Simulation summary

formula & space group & case & functional & theoretical bandgap [eV] & observed \\
\hline
MoAs & I41md & -0.5% biaxial strain in the (001) plane & r²SCAN+rVV10 & 0.00 & - \\
Sc3InN4 & C2/m & +1.5% uniaxial strain along [001] & r²SCAN & 1.15 & - \\
ordered Cd$_{0.5}$Zn$_{0.5}$Se & P3m1, No. 156 & - & rSCAN & 1.15 & Cd0.5Zn0.5Se (alloy, F-43m): band gap = 2.1 eV (experimental value quoted from Adachi's 2009 compilation) \\
vacancy-ordered double perovskite K$_{2}$TiCl$_{6}$ & - & - & HSE & 3.44 & - \\
Al2O3 & R-3 & -1% uniaxial strain along [0001] & GW (G0W0@PBE) & 8.60 & unstrained Al2O3 (phase not stated): band gap = 9.0 eV (bulk) \\
K2ClBr & R-3m & - & AM05 & 4.65 & - \\
demicheleite-(Br) (BiSBr) & Pnma & +3% biaxial strain in the (100) plane, other dimensions held & PBE+D3 & 1.71 & unstrained BiSBr (Pnma): optical gap = 1.96 eV (optical absorption) \\
Ta$_{2}$S$_{5}$ & I4/mmm, No. 139 & - & HSE & 0.00 & - \\
calcite-type NiCO$_{3}$ & - & spins ferromagnetic & r²SCAN & 2.39 & - \\
CdAs$_{2}$ & I4$_{1}$22, No. 98 & +2% biaxial strain in the (001) plane & GGA-PBEsol & 0.16 & unstrained CdAs2 (tetragonal, I4122): band gap = 1.0 eV \\
GeBi$_{2}$STe$_{3}$ & - & freestanding sheet & HSE06@PBE & 0.68 & - \\
ordered Ga$_{1.5}$Al$_{0.5}$O$_{3}$ & Cm, No. 8 & at 6 GPa & RPBE+D3 & 2.95 & Ga1.5Al0.5O3 (alloy, monoclinic beta, C2/m): band gap = 5.15 eV (film, XPS energy loss onset) \\